Calculated properties

orthorhombic AlRhCu in Pmmm, No. 47
functional: SevenNet-0 (machine-learned potential)
wavenumber of the lowest-lying optical phonon at the Brillouin zone centre (negative if imaginary): 38.49 cm^-1

orthorhombic Cd₃Pb₂S₄Se in Imm2, No. 44
functional: PBEsol
theoretical density: 5.484 g cm⁻³
mean NN distance: 2.632 Å
lattice parameter a: 4.241 Å
b-axis lattice constant: 4.295 Å
cell parameter along the c axis: 31.88 Å
average distance from the Cd site to its 4 nearest neighbors: 2.559 Å

rhombohedral ordered CdSn₀.₅Ge₀.₅O₃ in R3, No. 146
functional: MACE-MPA-0 (machine-learned potential)
remark: without LO-TO splitting
highest Γ-point phonon frequency: 610 cm^-1

rhombohedral HgBaF₄ in R-3m, No. 166
functional: PBEsol
wavenumber of the lowest-lying optical phonon at the Brillouin zone centre (negative if imaginary): 47.86 cm^-1

Sr2CuWO6 in I4/m, +1.5% uniaxial strain along [100]
functional: PBE
magnetic moment: 0.10 μ_B/atom

trigonal ordered In₀.₅Ga₀.₅P in P3m1, No. 156
functional: MACE-MPA-0 (machine-learned potential)
V/N: 23.9 Å³ per atom

rhombohedral Zr₂CN in R-3m, No. 166, +0.5% (0001) biaxial strain
functional: LAK
density of states within about 0.2 eV of the Fermi energy: 0.233 states/eV per atom
mean Fermi speed: 8.738 10⁵ m/s

MnGeO3 in R3c
functional: PBEsol+U
remark: not the ground state
V/N: 10.1 Å³ per atom
experimental value: MnGeO3 (Pbca): volume 12.20 Å³/atom (diffraction)

GaTa in Cmmm
functional: PBE
wavenumber of the lowest-lying optical phonon at the Brillouin zone centre (negative if imaginary): 39.44 cm^-1

rhombohedral AgNi in R-3m, No. 166
functional: PBEsol
remark: without LO-TO splitting
highest Γ-point phonon frequency: 249 cm^-1

thallium iodide (TlI), 2D sheet, biaxially strained in plane by +1.5%
functional: PBE0@PBE
calculated Eg (direct): 4.216 eV

tetragonal BaO2 in I4/mmm, +1% uniaxial strain along [100]
functional: GLLB-SC
me*: 0.56 m0

ScGaAl2N4 in Pm, +3% biaxial strain in the (010) plane
functional: r2SCAN
remark: doubtful
hole effective mass mh* harmonically averaged over directions: 1.312 m0

TiSiC2 in P3m1, +1.5% biaxial strain in the (0001) plane
functional: PET-OMat-S (machine-learned potential)
V/N: 12.1 Å³ per atom

rhombohedral bismuth ferrite in R3c, No. 161, +2.4% (0001) biaxial strain
functional: PBE
maximum local spin moment: 3.667 μ_B
experimental value: unstrained BiFeO3 (rhombohedrally distorted perovskite, R3c): ordered moment 4.11 μB (single crystal, for Fe)

monoclinic Ge₂BiSb₃Te₈ in Cm, No. 8, -1.6% strain applied along the [100] axis
functional: PBEsol
lattice parameter a: 13.17 Å
b-axis lattice constant: 6.020 Å
cell parameter along the c axis: 12.24 Å
theoretical density: 6.522 g cm⁻³
mean NN distance: 2.822 Å
shortest bond length from Ge to its first coordination sphere: 2.721 Å

Mg5CdO6 in C2/m, +0.75% biaxial strain in the (001) plane
functional: HSE06@PBE
calculated Eg (direct): 4.469 eV

tetragonal SnTi₂Sr₃O₉ in P4/mmm, No. 123, -0.8% strain applied along the [001] axis
functional: PBE
me*: 0.61 m0

tetragonal PbSnBa₂O₆ in P4/mmm, No. 123
functional: MACE-MPA-0 (machine-learned potential)
Voigt–Reuss–Hill shear modulus: 64.95 GPa
E_Hill: 163.4 GPa
elastic stiffness c11: 212.9 GPa
elastic stiffness c12: 66.14 GPa
elastic stiffness c13: 61.28 GPa
elastic stiffness c33: 211.1 GPa

monoclinic Ge₆SSe₂Te₃ in C2/m, No. 12, at 3 GPa
functional: HSE06@PBE
remark: doubtful: the step to a band edge, which was taken from another method's bands, may not hold here
calculated band-gap energy: 0.45 eV

rhombohedral AlVO₃ in R32, No. 155, +1% (0001) biaxial strain
functional: MACE-MPA-0 (machine-learned potential)
V/N: 9.7 Å³ per atom

monoclinic ordered In₀.₅Ga₀.₅AlS₃ in Cm, No. 8
functional: MS2
remark: doubtful: it includes the strain energy of another functional's geometry
formation energy per atom: -0.89 eV atom⁻¹

WSSe, sheet, +3.2% biaxial strain in its plane
functional: LAK
remark: doubtful
electron affinity (EA): 4.02 eV

cubic Pb₃La in Pm-3m, No. 221, at the lattice parameters of LaIn₃
functional: PBE+D3
remark: doubtful
density of states within about 0.2 eV of the Fermi energy: 0.578 states/eV per atom
mean Fermi speed: 5.689 10⁵ m/s

monoclinic SnSSe in C2/m, No. 12, +2% strain applied along the [010] axis
functional: GW (G0W0@PBEsol)
calculated band-gap energy: 1.03 eV
experimental value: SnSSe (alloy, P-3m1): band gap 1.59 eV (nanostructure, diffuse reflectance)

brannerite cadmium metavanadate, +3% (010) biaxial strain
functional: PBEsol
me*: 1.65 m0

full-Heusler Co2ZrGa in Fm-3m
functional: PBEsol
θD from the mean sound velocity: 418.4 K

hexagonal ordered Ta₀.₅Nb₀.₅C in P-6m2, No. 187
functional: PBE
K0: 247 GPa

monoclinic ordered Sn₀.₄Ge₀.₆Se in C2/m, No. 12, +2% biaxial strain in (001), no Poisson relaxation
functional: rev-vdW-DF2
strain energy per atom: 7.875 meV per atom
mean in-plane stress (negative in compression): 2.366 GPa

orthorhombic Al₅Ta₃ in Pmmm, No. 47
functional: PBE
maximum first-shell bond length around tantalum: 3.015 Å

tetragonal TiAl₂BaO₆ in P4/mmm, No. 123, at the lattice parameters of BaAl₂ZrO₆
functional: PBE
mean NN distance: 2.012 Å
average distance from the Ti site to its 12 nearest neighbors: 2.533 Å

CsCl-type RhY
functional: PET-OMat-S (machine-learned potential)
longitudinal sound velocity vl (polycrystalline): 4.572 km/s
transverse acoustic velocity vT in polycrystalline form: 2.352 km/s
θD from the mean sound velocity: 287.9 K